DFT results

Experiment gives MgNb2O6 (columbite, Pbcn) a density of 5.04 g/cm³. When trigonal magnesium niobium oxide MgNb2O6 (space group No. 143) is calculated with r2SCAN meta-GGA, the calculated density is 5.03 g/cm^3, the energy above the lowest-energy combination of other phases is 89 meV/atom and the E_coh per atom is 6.42 eV/atom.

We ran DD-r2SCANH on monoclinic AlBO3 (space group No. 15) and found that its Eg^dir − Eg (DD-r2SCANH) is 0.24 eV.

We ran derived from the RPA on the spins' coupling (on r2SCAN+U's orbitals) on rhombohedral calcium copper osmium oxide Ca3CuOsO6 (space group No. 167) and found that its RPA energy of the ferromagnetic state relative to the most stable antiparallel order is 11 meV per magnetic atom.

When the (11-20) surface plane of rhombohedral intermetallic LiCoNi4Ga2 (space group No. 166) is calculated with DFT (PBEsol), the electron work function is 4.48 eV.

When orthorhombic titanium tungsten oxide TiW2O6 (space group No. 58) is calculated with r2SCAN+U, the net spin moment is 0.00 μB/atom.

We ran r2SCAN+rVV10 on rhombohedral Si2Bi2Se (space group No. 166) and found that its net spin moment is 0.00 μB/atom.

When orthorhombic Ga2C4N4(N2)(CN2)2 (space group No. 63) is calculated with r2SCAN+rVV10, the enthalpy of formation is -0.01 eV/atom.

We ran r2SCAN meta-GGA on monoclinic SrCrCoPdP3 (space group No. 12) and found that its volume is 17.4 Å³ per atom.

We ran r2SCAN meta-GGA on Co2Ga3 (space group P4/mmm) and found that its net spin moment is 0.00 μB/atom.

We ran r2SCAN+rVV10 on orthorhombic lanthanum cobalt sulfide La2Co2S5 (space group No. 55) and found that its enthalpy of formation is -1.40 eV/atom.

We ran r2SCAN meta-GGA on orthorhombic Sr2GeO3 (space group No. 61) and found that its calculated density is 4.83 g/cm^3, its energy above the lowest-energy combination of other phases is 82 meV/atom and its E_coh per atom is 5.18 eV/atom.

When tetragonal tungsten manganese silicide W3MnSi8 (space group No. 123) is calculated with r2SCAN meta-GGA, the enthalpy of formation is -0.24 eV/atom.

When monoclinic samarium silver uranium oxide SmAgUO5 (space group No. 14) is calculated with r2SCAN meta-GGA (remark: 4f levels left out), the calculated band gap is 1.17 eV.

When rhombohedral cobalt iron oxide CoFeO3 (space group No. 161) is calculated with a study of an altermagnet's splitting in HSE06 (with r2SCAN's k-mesh correction) (remark: from a coarse k-mesh), the average altermagnetic spin splitting (HSE06) is 0.027 eV.

When trigonal thorium gold phosphide ThAu2P2 (space group No. 164) is calculated with r2SCAN meta-GGA, the volume is 20.8 Å³ per atom.

When tetragonal BaAg2SiS4 (space group No. 121) is calculated with r2SCAN meta-GGA, the net spin moment is 0.00 μB/atom.

We ran r2SCAN meta-GGA on tetragonal CuAlNF (space group No. 122) and found that its enthalpy of formation is -1.12 eV/atom.

In experiments on CaCuO2 (P4/mmm), the bulk modulus is 96 GPa. When CaCuO2 (space group Cmcm) is calculated with r2SCAN+U, the bulk modulus K is 116 GPa.

We ran r2SCAN+rVV10 on monoclinic Cu2CTe3 (space group No. 11) and found that its volume is 22.4 Å³ per atom.

We ran r2SCAN meta-GGA on hexagonal Sc3Pt3SiP2 (space group No. 189) and found that its enthalpy of formation is -1.34 eV/atom.

We ran r2SCAN meta-GGA on orthorhombic lanthanum iron silicide La2Fe3Si4 (space group No. 63) and found that its volume is 17.8 Å³ per atom.

We ran r2SCAN+rVV10 on monoclinic PtOF2 (space group No. 14) and found that its energy above the lowest-energy combination of other phases is 6 meV/atom and its E_coh per atom is 3.84 eV/atom.

We ran r2SCAN meta-GGA on tetragonal yttrium indium nitride Y4InN5 (space group No. 87) and found that its net spin moment is 0.00 μB/atom.

We ran r2SCAN meta-GGA on cubic NaLaMgWO6 (space group No. 216) and found that its bulk modulus K is 132 GPa.